Cs$_{2}$H$_{2}$FBr$_{3}$ (space group Fmm2), in the unit cell of Cs$_{2}$H$_{2}$FCl$_{3}$ | GW (G0W0 from r2SCAN) | calculated E$_{g}$: 6.68 eV
WNbSe$_{4}$ (space group P2/m) | rVV10 | calculated E$_{g}$: 0.00 eV
ordered Cd$_{0.25}$Zn$_{0.75}$S (space group Amm2), (001) biaxial strain, ε = -1.6% | LAK | calculated E$_{g}$: 2.64 eV; vs experiment: Cd0.25Zn0.75S (alloy, P63mc): band gap 3.2 eV (film, optical absorption)
sinoite (disilicon dinitride oxide), (001) biaxial strain, ε = +3% | HSE06 hybrid DFT | calculated E$_{g}$: 6.14 eV
KSmSe2 (space group R-3m), at 1 GPa | HSE06 hybrid DFT | calculated E$_{g}$: 0.00 eV
aluminum oxide (space group R3m) | GLLB-SC | calculated E$_{g}$: 7.40 eV; vs experiment: Al2O3 (phase not stated): band gap 8.8 eV (direct)
ordered Ta$_{0.5}$Nb$_{0.5}$Mo$_{3}$ (space group Amm2) | SOGGA | calculated E$_{g}$: 0.00 eV
Al$_{2}$Ir$_{3}$Mo (space group P4/mmm) | HSE06 hybrid DFT | calculated E$_{g}$: 0.00 eV
SnTi$_{2}$Sr$_{3}$O$_{9}$ (space group P-3m1), under uniaxial strain of -2.4% in the [11-20] direction | HSE06 hybrid DFT | calculated E$_{g}$: 4.13 eV
AlTaTi$_{2}$C$_{2}$ (space group P3m1) | DFT-LDA | calculated E$_{g}$: 0.00 eV
CuScOSe (space group P4/nmm) | HSE06 hybrid DFT | calculated E$_{g}$: 2.30 eV
AgKO$_{2}$ (space group C2/c), (001) biaxial strain, ε = +0.5% | GGA-PBEsol | calculated E$_{g}$: 1.28 eV